First-principles data

Within PBEsol, intermetallic NiAgIn4 (space group I422) is found to have a V/N of 19.8 A^3/atom.

Within r2SCAN, the (110) facet of BSbO4 (space group I41/amd) (6.7 Å thick layer) is found to have a γ_surf of 1.38 J m-2.

Within PBE, S substituting for Cl in cesium chloride CsCl (space group Cmmm) (25% S doping, -3% biaxial strain in the (110) plane) is found to have a net spin magnetic moment per cell of 1 Bohr magnetons and a largest local spin magnetic moment μ_spin of 0.754 Bohr magnetons.

Within PBE, the (100) facet of gallium aluminum arsenide GaAl4As5 (space group Imm2) (4.1 Å thick layer) is found to have a γ_surf of 0.55 J m-2.

Bi2Te2Se (space group R-3m) was studied in PBE+D3(BJ), where its unit-cell edge length a equals 4.297 angstrom, its c-axis length equals 29.75 angstrom, its volumetric mass density equals 7.874 g cm⁻³, its average nearest-neighbour interatomic distance equals 3.058 angstrom and its average layer-to-layer distance equals 9.918 angstrom. Experiment gives Bi2Te2Se (R-3m) a = 4.307, c = 30.051 Å (tetradymite-type, ordered Te/Se layers, 300 K, hexagonal setting, powder XRD) and a density of 7.5 g/cm³ (kawazulite).

The (11-20) facet of cadmium mercury sulfide CdHg2S3 (space group P3m1) (8.3 Å thick layer) was studied in TPSS, where its E_vac − E_VBM equals 5.67 eV.

Within GLLB-SC, a two-dimensional structure of WSTe (space group P63mc) (2L) (remark: doubtful: the gap is so narrow that the bands may be crossed or inverted) is found to have a calculated band-gap energy of 0.14 eV.

Mo2WS3Se3 (space group Cm) was studied in SevenNet-l3i5+D3(BJ) (machine-learned potential) (remark: without LO-TO splitting), where its maximum zone-center phonon frequency (no LO-TO splitting) equals 420 cm⁻¹.

Within PBE, the (11-20) facet of tantalum molybdenum nitride TaMoN2 (space group P3m1) (7.7 Å thick layer) is found to have a vacuum work function of 3.68 eV.

rhombohedral CsGeCl3 (space group R3m) was studied in SevenNet-l3i5+D3(BJ) (machine-learned potential), where its V/N equals 31.2 A^3/atom.

A two-dimensional structure of Bi4Sb2Te9 (space group C2/m) (2L) was studied in LDA, where its E_vac − E_VBM equals 5.21 eV.

HfSnZr2O6S2 (space group Fmm2) was studied in PBEsol, where its calculated widest band gap in the vicinity of the Fermi level equals 1.887 eV and its calculated energy gap between occupied and unoccupied states equals 1.887 eV.

Within PBEsol, the (001) facet of hessite (Ag2Te) (11.4 Å thick layer) is found to have a γ_surf of 0.49 J m-2.

Within PBE, the zirconium titanium silicide ZrTiSi4 (space group Amm2) is found to have a V/N of 15.6 A^3/atom.

A two-dimensional structure of PbGeS3 (space group P21/c) (2L) was studied in rev-vdW-DF2, where its average nearest-neighbour interatomic distance equals 2.334 angstrom, its thickness excluding van der Waals radii equals 14.26 angstrom and its average layer-to-layer distance equals 7.005 angstrom.

Zr substituting for Sc (site 2 of 2) in ScAlO3 (space group R3) (1 in 8) was studied in WC (remark: doubtful: it includes the strain energy of another functional's geometry), where its substitutional energy equals 2.51 eV.